[HSE06 fit to orders, Monte Carlo] FeVMoO7 in P-1, transition: Néel: T_N (HSE06, fit to magnetic configurations) = 3 K; vs experimental value: Néel temperature 10.8 K